Computed values

| Compound | Symmetry | Case | Method | Remark | Result | observed |
|---|---|---|---|---|---|---|
| gas-phase reaction SiH3(NsBu2) + H2O → SiH2(NsBu2)(OH) + H2 | - | - | transition-state theory on CCSD(T)//PBE0-D3(BJ) | not checked against measurements; the barrier from the reactants' complex may be much higher | log10(k′/s⁻¹), with k′ the pseudo-first-order rate constant at 100 Pa co-reactant and 200 °C -14.0; log10(k′/s⁻¹), with k′ the pseudo-first-order rate constant at 100 Pa co-reactant and 300 °C -11.3; log10(k′/s⁻¹), with k′ the pseudo-first-order rate constant at 100 Pa co-reactant and 400 °C -9.4 | - |
| RuAl | Pm-3m, No. 221 | unsupported nanowire of diameter 0.96 nm with its axis along [111], made, 28 atoms per unit cell, composition Al<sub>14</sub>Ru<sub>14</sub>, T = 300 K, transport along the wire axis | RPBE on rescaled r²SCAN geometries | not checked against measurements; functionals differ widely on its moments | ballistic conductance 5.25 G₀; ballistic electrical conductance divided by cross-section area 0.552 ×10¹⁵ S/m²; ballistic conductance per unit area relative to bulk 0.409; conductivity relative to bulk at the same constant relaxation time 0.180; relative contribution of the majority spin channel to the total ballistic conductance 46 % | - |
| amorphous InGaZnO<sub>4</sub> | - | In atom (with a share of the trapped electrons; neighbours O at 2.13, 2.26, 2.32, 2.33 and 2.60 Å; nearest metal In at 2.93 Å; 2.01 Å from the defect) at an O vacancy holding one H (charge -1; as H on metal; the missing O was bonded to 2 In, 1 Ga and 1 Zn; nearest metals In at 1.6 Å, In at 2.0 Å, Zn at 2.2 Å, Ga at 3.3 Å and Ga at 3.4 Å) | LAK ΔSCF on r²SCAN geometries | not checked against measurements; a learned potential made the glass; metals trap two of the electrons, and in HSE06 such forms are almost never as stable as charge +1; without the cell's charged background, about 0.2 eV higher per unit of positive charge | In 3d core-level binding energy shift relative to the In average in the defect-free film -0.57 eV | - |
| gaseous ReO3 | - | name: rhenium trioxide | ωB97M-V//ωB97X-D3(BJ) | not checked against measurements | adiabatic ionization energy 10.75 eV; E(neutral) − E(anion) with both at the neutral equilibrium geometry 3.38 eV; adiabatic EA 3.61 eV; E(neutral) − E(anion) at the anion's equilibrium geometry 3.77 eV | - |
| Cu(111) (clean surface) | - | reaction HfCp(NMe2)3 → C11H22HfN3* + H* (by C-H scission; HfCp(NMe2)3 = (cyclopentadienyl)tris(dimethylamido)hafnium) at a full inhibitor layer of 3-hexyne (bound by hexyne → C6H9* + ½ H2; 2.7 per nm²), 1.48 nm² supercell, gas pressure 10 Pa | transition-state theory on rev-vdW-DF2//r²SCAN+rVV10 | not checked against measurements; an unconfirmed saddle; the inhibitors move aside, over an unknown barrier; with estimated vibrations | Arrhenius activation energy for reaction from the adsorbed state (250 °C) 1.59 eV; log10 of the rate constant from the adsorbed state in s⁻¹ at 250 °C -2.6; lg of the reactive collision probability at the surface at 250 °C -15.8 | - |
| C diffusion along the coincidence interface of Rh(111) with β-Si3N4(0001) | - | 25:3 supercell match, relative rotation 30°, with the strain (2% and 2%) applied to Si<sub>3</sub>N<sub>4</sub> | DFT-PBEsol | the same calculation in r2SCAN missed its lab check; an idealized interface | Q = E<sub>f</sub> + E<sub>m</sub> along [-101] (E<sub>f</sub> = 0 if no defect must form) 1.69 eV; Q = E<sub>f</sub> + E<sub>m</sub> along [1-21] (E<sub>f</sub> = 0 if no defect must form) 1.69 eV; activation energy in the easiest direction minus the bulk value -0.13 eV; E<sub>a</sub>,gb(min) − E<sub>a</sub>,bulk + ΔE<sub>seg</sub> -0.99 eV | - |
| fcc-Rh(111)/C40-NbSi<sub>2</sub>(0001) interface | - | layers bottom-up, 3:1 surface cells, max. strain 1.5%, close-packed directions parallel | DFT-r2SCAN | an idealized interface | electrons lost per unit area by the lower Rh (Bader analysis, negative if gained) -6.4 e/nm²; Bader-partitioned net charge per unit area of the upper NbSi<sub>2</sub> 6.4 e/nm² | - |
| amorphous indium-gallium oxide (1:2 In:Ga) | - | Ga atom (bonded to 6 O; 2.55 Å from the defect) at interstitial H (charge -1; as a hydroxyl; nearest metals Ga at 2.3 Å, Ga at 2.5 Å, In at 2.7 Å, Ga at 2.9 Å and In at 3.1 Å) | DFT-r2SCAN | such values missed their lab check; a learned potential made the glass; metals trap two of the electrons, and in HSE06 such forms are almost never as stable as charge +1 | ⁷¹Ga quadrupole coupling constant (C_Q) 27.2 MHz; η<sub>Q</sub> 0.71 | - |
| a Si dangling bond (backed by three O) near the interface of nitrided SiO2 on Si(001) | - | 5.9 Å into the amorphous SiO2 from interface 1 | DFT-r2SCAN | one site in one model; one charge is only metastable; the same calculation in HSE06 missed its lab check | Fermi energy relative to the Si VBM at which charge states +1 and 0 are equally stable -0.20 eV; Fermi energy relative to the Si VBM at which charge states 0 and -1 are equally stable 1.53 eV | - |
| gaseous zirconium tetrabromide (ZrBr4) | - | Br atom (bonded to Zr; one of 4 alike), isolated, in vacuum | r²SCAN ΔSCF on r²SCAN+rVV10 geometries | its lab check passed, but lacked some of these elements | binding energy E<sub>b</sub> of the bromine 3d5/2 level with respect to the vacuum level on a scale anchored to one measured peak 76.07 eV; Br 3d5/2 XPS chemical shift referenced to the Br atom bonded to H in the free HBr molecule -1.29 eV; ΔBE_initial(Br 3d5/2) vs. Br bonded to H in HBr(g) 0.09 eV; Br 3d5/2 core-level shift minus its initial-state part, relative to Br bonded to H in gas-phase HBr -1.38 eV | - |
| LaNiAsO | P4/nmm, No. 129 | - | DFT-r2SCAN | - | lattice constant a 4.101 Å; cell length c 8.291 Å | a = 4.123, c = 8.188 Å (powder, X-ray diffraction) |
| SiF<sub>4</sub> on am-SiO<sub>2</sub> with a surface OH concentration of 4.1×10¹⁴ cm⁻² | - | 0.69 intact molecules per nm² | ωB97M-V//r²SCAN+rVV10 | the same calculation in r2SCAN+rVV10 missed its lab check; one small patch, and a learned potential made the glass; the surface is metastable, as it has a lower form | binding energy to the surface (negative if bound) -0.51 eV | - |
| surface-bound Mo(PF<sub>3</sub>)<sub>6</sub> on silicon-terminated tetragonal MoSi<sub>2</sub>(112) | - | - | rev-vdW-DF2 | - | length of the longest Mo-P bond within the adsorbed species 2.38 Å; length of the longest F-P bond within the adsorbed species 1.58 Å | - |
| dissociative electron capture by gaseous Co(CO)(NO)(OH<sub>2</sub>) to form the Co(CO)(NO)⁻ anion and neutral H<sub>2</sub>O | - | - | r²SCAN-D4//ωB97X-D3(BJ) | not checked against measurements | E<sub>th</sub> (thermochemical, 0 K) -0.64 eV | - |
| Se + W system (two neutral atoms in free space) | - | lowest electronic state found, head-on collision, vs. center-of-mass energy | scalar-relativistic LDA | not checked against measurements | closest-approach distance at 1000 eV 0.672 Å; closest-approach distance at 3000 eV 0.498 Å | - |
| monoclinic (P21/c) ZrO2 with Y on 6.25% of the cation sites and Ta on 6.25% of the cation sites | - | clamped to the polar phase's (001) plane at 0% biaxial strain, in its own lowest orientation, one quasi-random Zr28Y2Ta2O64 cell | DFT (LDA) | not checked against measurements | energy relative to the polar orthorhombic Pca2_1 film -29.9 meV per formula unit | - |
| gas-phase reaction SnMe3(iPr) → SnMe3 + iPr | - | - | a collision-limit estimate on ωB97M(2)//PBE0-D3(BJ) | not checked against measurements | maximum possible log10 k∞ at 200 °C, k∞ in s⁻¹ -9.9; maximum possible log10 k∞ at 300 °C, k∞ in s⁻¹ -4.7; maximum possible log10 k∞ at 400 °C, k∞ in s⁻¹ -1.1 | - |
| gaseous Ti(SH) | - | name: (sulfanyl)titanium | ωB97M-V//ωB97X-D3(BJ) | - | weight of Ti-centered 4s orbitals in the relaxed anion's excess-electron orbital 77 %; weight of Ti-centered 3d orbitals in the relaxed anion's excess-electron orbital 5 %; added-electron orbital character not attributable to occupied free-atom shells (geometry-optimized anion) 14 %; rms radius of the added electron's orbital at the anion equilibrium geometry 2.6 Å | - |
| missing oxygen atom in amorphous In-Zn oxide with an In-to-Zn atomic ratio of 5:1 | - | 21 sites able to capture electrons sampled, E<sub>F</sub> − E<sub>CBM</sub> = 0 | DFT-HSE06 | a learned potential made the glass; not checked against measurements | fraction of sites with stable charge state +2 86 %; fraction of sites with stable charge state 0 14 % | - |
| Cp adsorbed on Ni-terminated δ-Ni2Si(100) (axes b < a < c) | - | - | RPBE//rev-vdW-DF2 | the same calculation in rev-vdW-DF2 missed its lab check | formation energy relative to CH<sub>4</sub>(g) and H<sub>2</sub>(g) 6.15 eV | - |
| Pt(111) (clean surface) | - | reaction MoCl5 → MoCl4* + Cl* at a full inhibitor layer of acetylacetone (enol) (bound by Hacac → C5H7O2* + ½ H2; 2.4 per nm²), less one molecule per cell,, 1.67 nm² supercell, gas pressure 10 Pa | transition-state theory on rev-vdW-DF2//r²SCAN+rVV10 | not checked against measurements; its electronic state is in doubt; with estimated vibrations | Arrhenius activation energy for reaction from the adsorbed state (400 °C) 0.36 eV; log10 of the rate constant from the adsorbed state in s⁻¹ at 400 °C 10.5; log10 of the site-normalised forward rate (s⁻¹) at 400 °C, reverse step neglected 4.1 | - |
| bare Ir(111) slab | - | Cl atom (bonded to Si, and to Ir of the surface; Cl-Si 2.43 Å, Cl-surface Ir 2.42 Å; one of 2 alike) of intact adsorbed SiHCl3, 0.98 nm⁻² coverage | r²SCAN ΔSCF on r²SCAN+rVV10 geometries | its lab check passed, but had no case like this; partly dissociated, with a bond stretched by over 18%; at best metastable, as a reacted form is lower | Cl 2p3/2 BE (vs. E<sub>F</sub>, one-point calibration to experiment) 198.07 eV | - |
| F + S system (two neutral atoms in free space) | - | pair potential normalized to the Coulomb repulsion of the bare nuclei, lowest electronic state obtained | scalar-relativistic r²SCAN | not checked against measurements | screening function χ at an internuclear separation of 0.8 Å 0.0276; screening function χ at an internuclear separation of 0.9 Å 0.0163; screening function χ at an internuclear separation of 1 Å 0.00898; screening function χ at an internuclear separation of 1.1 Å 0.00424; screening function χ at an internuclear separation of 1.2 Å 0.00119; screening function χ at an internuclear separation of 1.3 Å -0.000733 | - |
| a-In–Ga–Zn–O with cation ratio In:Ga:Zn = 1:3:2 | - | O atom (bonded to 1 In and 2 Ga; 3.08 Å from the defect) at interstitial H (charge -1; as H on metal; nearest metals In at 1.8 Å, Ga at 2.7 Å, Ga at 2.7 Å, Zn at 2.8 Å and Zn at 2.9 Å) | HSE06 on r²SCAN geometries | such values missed their lab check; a learned potential made the glass; usually not the lowest form at this charge | ¹⁷O quadrupole coupling constant (C_Q) 5.17 MHz | - |